Computed values

PBE gives Au$_3$Fe (C2/m, No. 12) a volume of 17 Å³/atom. PBEsol gives InGa$_2$P$_2$As (P3m1, No. 156) (2 GPa) a volume of 22 Å³/atom. Measurements on Pd (Fm-3m) find a volume of 14.75 Å³/atom (diffraction). GFN1-xTB (tight binding) predicts that Pd has a volume of 16 Å³/atom. PBEsol gives BaIn$_2$ (P4/nmm, No. 129) a volume of 33 Å³/atom. PBE gives Ga$_2$AlAs$_3$ (Imm2, No. 44) ([010] axis strained uniaxially by +0.8%) a volume of 24 Å³/atom. Measurements on unstrained NbSe2 (R3m) find a volume of 21.62 Å³/atom (diffraction). optB88-vdW predicts that 3R-NbSe2 (R3m) (-3% biaxial strain in the (0001) plane) has a volume of 22 Å³/atom. PBEsol predicts that Ba2ZrSnO6 (Fm-3m) has a volume of 14 Å³/atom. r2SCAN gives SiGe (R-3m) a volume of 21 Å³/atom. PBEsol predicts that ordered PtGe$_{0.375}$Si$_{0.625}$ (Pm, No. 6) (under biaxial strain of -0.5% in the (001) plane) has a volume of 15 Å³/atom. PBEsol gives Y$_2$ScIn$_3$N$_6$ (C2, No. 5) ([001] axis strained uniaxially by +2.4%) a volume of 13 Å³/atom. PET-MAD-S 1.6+D3(BJ) (machine-learned potential) predicts that ordered Ge$_{0.2}$Si$_{0.8}$C (P3m1, No. 156) has a volume of 11 Å³/atom. PET-MAD-S 1.6 (machine-learned potential) gives ordered Sn$_{0.125}$Ge$_{0.125}$Si$_{0.75}$ (Cm, No. 8) (under biaxial strain of -0.8% in the (010) plane) a volume of 22 Å³/atom. PET-MAD-S 1.6 (machine-learned potential) predicts that In$_2$AuCl$_3$ (P$\bar{3}$m1, No. 164) has a volume of 28 Å³/atom. r2SCAN predicts that TaNb$_5$Mo$_6$Al$_4$ (C2, No. 5) (under biaxial strain of +2.4% in the (001) plane) has a volume of 17 Å³/atom. PBEsol gives Zr$_3$Si$_3$N$_8$ (R3, No. 146) a volume of 12 Å³/atom. PET-MAD-S 1.6+D3(BJ) (machine-learned potential) gives HfGeZrTiO8 (I-4) (+1.6% biaxial strain in the (001) plane) a volume of 11 Å³/atom.